Computed values

3R-MoS2 [R3m], -1% uniaxial strain parallel to [1-100] / HSE06+D3 (remark: without LO-TO splitting) / maximum zone-center phonon frequency (no LO-TO splitting) 497 1/cm [experiment: unstrained MoS2 (P63/mmc): highest zone-centre phonon = 470 cm⁻¹ (300 K, infrared reflectivity)]
BaMgHg2Al2 [P-3m1] / GGA-PBEsol (remark: without LO-TO splitting) / maximum zone-center phonon frequency (no LO-TO splitting) 252 1/cm
CuMgZnZr [F-43m] / HISS (remark: without LO-TO splitting) / maximum zone-center phonon frequency (no LO-TO splitting) 269 1/cm
CuTa3Zn2 [P4/mmm] / PET-OMat-S (machine-learned potential) (remark: without LO-TO splitting) / maximum zone-center phonon frequency (no LO-TO splitting) 219 1/cm